First-principles data

r2SCAN predicts that Hf substituting for Al (site 1 of 2) in D022 NbAl3 (space group I4/mmm) (1 in 27) has a length of lattice vector a of 3.869 angstrom, a unit cell dimension c of 8.551 angstrom, a mean dopant–neighbour distance over the 12 closest atoms of 2.875 angstrom and a ΔV<sub>atom</sub>/V<sub>atom</sub> of 1.501 %.
PBEsol predicts that a sheet of CeH2P2O6 has a length of lattice vector a of 5.724 angstrom and a geometric thickness (center to center of the outermost atoms) of 6.226 angstrom.
HSE06 gives Ge substituting for O (next to 2 V) in HfV2O7 (space group Pa-3) (1 in 28) a length of lattice vector a of 8.885 angstrom, a mean dopant–neighbour distance over the 2 closest atoms of 2.319 angstrom and a ΔV<sub>atom</sub>/V<sub>atom</sub> of 0.669 %.
PBEsol predicts that Pt substituting for Rh (site 2 of 2) in Ru3Rh2Co7 (space group P3m1) (25% Pt) has a length of lattice vector a of 2.606 angstrom, a unit cell dimension c of 24.30 angstrom, a mean dopant–neighbour distance over the 12 closest atoms of 2.624 angstrom and a ΔV<sub>atom</sub>/V<sub>atom</sub> of 0.701 %.
r2SCAN predicts that Ga<sub>3</sub>Sc<sub>7</sub>N<sub>2</sub> (space group Cmmm, No. 65) has a length of lattice vector a of 4.382 angstrom, a b-axis lattice constant of 21.98 angstrom and a unit cell dimension c of 4.284 angstrom.
r2SCAN gives chromium substituting for manganese (Cr<sub>Mn</sub>) in Mn<sub>3</sub>Ag<sub>4</sub>Te<sub>8</sub> (space group R-3m, No. 166) (site fraction 1/6) a length of lattice vector a of 8.157 angstrom, a unit cell dimension c of 21.09 angstrom, a mean dopant–neighbour distance over the 6 closest atoms of 2.753 angstrom and a ΔV<sub>atom</sub>/V<sub>atom</sub> of -0.284 %.
Measurements on Ti5Sn3 (P63/mcm) find a = 8.05, c = 5.45 Å (D8_8). r2SCAN predicts that Ti5Sn3 (space group P63/mcm) has a length of lattice vector a of 8.039 angstrom and a unit cell dimension c of 5.426 angstrom.
Experimentally, Be2BaN2 (I4/mcm) has a = 5.665, c = 8.394 Å (powder, Rietveld refinement). r2SCAN predicts that Be<sub>2</sub>BaN<sub>2</sub> (space group I4/mcm, No. 140) has a length of lattice vector a of 5.645 angstrom and a unit cell dimension c of 8.433 angstrom.